Computed values

When CaMg2S3 [Immm] is calculated with N12-SX, the calculated smallest direct gap is 4.307 eV.
We ran MACE-MPA-0 (machine-learned potential) on Na<sub>2</sub>TlPS<sub>4</sub> [I-42m] and found that its atomic volume is 25.8 Å³ per atom.
We ran LDA (VWN) on TiMo3 [Immm] and found that its density of states within about 0.4 eV of the Fermi energy is 0.801 states/eV per atom.
When IrRh<sub>2</sub>Ga<sub>3</sub> [P4/mmm] is calculated with GGA-PBEsol, the elastic stiffness c33 is 292.6 GPa, the elastic stiffness c44 is 76.87 GPa, the ħω_p (directional average) is 4.738 eV, the in-plane Drude plasma frequency is 4.829 eV, the ω<sub>p</sub> ∥ c is 4.552 eV and the direction-averaged ρλ is 17.07 10⁻¹⁶ Ω m².
We ran PET-OMat-S (machine-learned potential) on Ni<sub>4</sub>GaAs<sub>3</sub> [P-6m2] (remark: without LO-TO splitting) and found that its top zone-centre optical mode is 293 cm-1.
We ran r2SCAN meta-GGA on YBiOS2 [Ima2] and found that its atomic volume is 20.7 Å³ per atom.
We ran MS1 on Pd4CuIn [P3m1] (on the lattice of Ag4CuIn) and found that its magnetic moment is 0.12 μB per atom.
We ran HSE06 hybrid DFT on CdSe [R3m] (on the lattice of CdS) and found that its calculated smallest direct gap is 1.866 eV. As measured, unstrained CdSe (hexagonal, P63mc) has a band gap of 1.7 eV.
We ran DFT-LDA on ZrTi<sub>2</sub>O [Cmmm] and found that its atomic volume is 14.0 Å³ per atom.
When NbRuIrMo [Pmmm] is calculated with GGA-PBEsol, the density of states within about 0.2 eV of the Fermi energy is 0.997 states/eV per atom, the average electron speed at the Fermi level is 5.363 10⁵ m/s, the G<sub>VRH</sub> is 119.3 GPa, the modulus of elasticity (Hill average) is 315.1 GPa, the ħω_p (directional average) is 7.933 eV and the direction-averaged ρλ is 4.969 10⁻¹⁶ Ω m².
We ran MACE-MPA-0 (machine-learned potential) on TaPd<sub>2</sub>In [P4/mmm] and found that its atomic volume is 17.3 Å³ per atom.
When CSi3 [P-6m2] (+2.25% biaxial strain in the (0001) plane, other dimensions held) is calculated with DFT-LDA, the density of states within about 0.2 eV of the Fermi energy is 0.138 states/eV per atom.
When ScInN<sub>2</sub> [R3m] is calculated with GGA-PBEsol, the bulk modulus K is 142 GPa.
When La<sub>2</sub>PdZnAs<sub>2</sub>O<sub>2</sub> [P-4m2] (+0.8% axial strain in the [100] direction) is calculated with r2SCAN meta-GGA, the atomic volume is 18.8 Å³ per atom.
We ran GGA-PBEsol on La2Hf2O5Se2 [I4/mmm] and found that its bulk modulus K is 120 GPa.
When Ni3SnN [Pm-3m] (+3% biaxial strain in the (111) plane) is calculated with vdW-DF3-opt2 (remark: without LO-TO splitting), the top zone-centre optical mode is 465 cm-1.
When HfTiAg<sub>4</sub>Al<sub>2</sub> [P-6m2] is calculated with HSE06 hybrid DFT, the density of states within about 0.2 eV of the Fermi energy is 0.358 states/eV per atom.
When Ta<sub>4</sub>Nb<sub>4</sub>MnFe [Cmmm] (+1.6% axial strain in the [010] direction) is calculated with HSE06 hybrid DFT (remark: doubtful), the strain energy per atom is 3.163 meV/atom.
When Fe<sub>2</sub>Rh<sub>6</sub>Al<sub>3</sub>Ga [I4mm] is calculated with PET-OMat-S (machine-learned potential), the E<sub>f</sub> is -0.68 eV/atom.
We ran r2SCAN meta-GGA on SrCaCl<sub>4</sub> [Cmmm] and found that its ⟨ε<sub>∞</sub>⟩ is 2.550 and its orientationally averaged refractive index in the long-wavelength limit is 1.597.
When TaNbMo [Imma] is calculated with vdW-DF-C09 (remark: doubtful: it includes the strain energy of another functional's geometry), the E<sub>f</sub> is 0.07 eV/atom.
We ran PET-OMAD-S (machine-learned potential) on AgAlTe2 [I-42d] and found that its elastic stiffness c44 is 22.26 GPa, its isotropic Poisson ratio (VRH) is 0.346, its longitudinal acoustic velocity (polycrystalline average) is 3.583 km/s, its aggregate shear-wave velocity V<sub>S</sub> is 1.740 km/s and its Θ<sub>D</sub> (elastic) is 187.3 K.
We ran HSE06+D3(BJ) on indium monosulfide (InS) [P-6m2] and found that its calculated VBM–CBM gap is 1.70 eV. When InS (Pnnm) is measured, the band gap is 1.9 eV (single crystal, 300 K, optical measurements).
When AgRu<sub>2</sub> [P6<sub>3</sub>/mmc] is calculated with GGA-PBEsol, the calculated VBM–CBM gap is 0.00 eV.
When SnSi<sub>3</sub> [Imm2] is calculated with HSE06 hybrid DFT, the cell length a is 4.027 angstrom, the lattice constant b is 13.26 angstrom, the unit cell dimension c is 6.984 angstrom, the ρ is 3.616 g cm⁻³, the average nearest-neighbor distance ⟨d<sub>NN</sub>⟩ is 2.416 angstrom and the minimum first-shell distance around Si is 2.372 angstrom.
When Ac2SeSTe [P3m1, trigonal] is calculated with HSE06 hybrid DFT, the atomic volume is 34.5 Å³ per atom.
When stannite copper cadmium tin sulfide [I-42m] (at 6 GPa) is calculated with HSE06 hybrid DFT, the lowest ω<sub>opt</sub>(Γ) (< 0 if imaginary) is 51.86 cm-1.
When TiPtAl2 [Fm-3m] is calculated with HISS, the magnetic moment is 0.59 μB per atom.
When Ni5SbTe2 [I4/mmm] is calculated with DFT-LDA, the density of states within about 0.2 eV of the Fermi energy is 0.745 states/eV per atom.
When NaAlTe<sub>2</sub> [R-3m] is calculated with MS-B86bl, the calculated VBM–CBM gap is 0.65 eV.
When TaAgZn<sub>2</sub> [P4mm] is calculated with r2SCAN+SOC, the E<sub>f</sub> is 0.05 eV/atom.
We ran PET-OMAD-S (machine-learned potential) on CaLaAsSe [R3m] and found that its G<sub>VRH</sub> is 25.36 GPa, its modulus of elasticity (Hill average) is 65.18 GPa, its elastic stiffness c11 is 83.95 GPa, its elastic stiffness c12 is 33.19 GPa, its elastic stiffness c13 is 38.35 GPa and its elastic stiffness c33 is 68.89 GPa.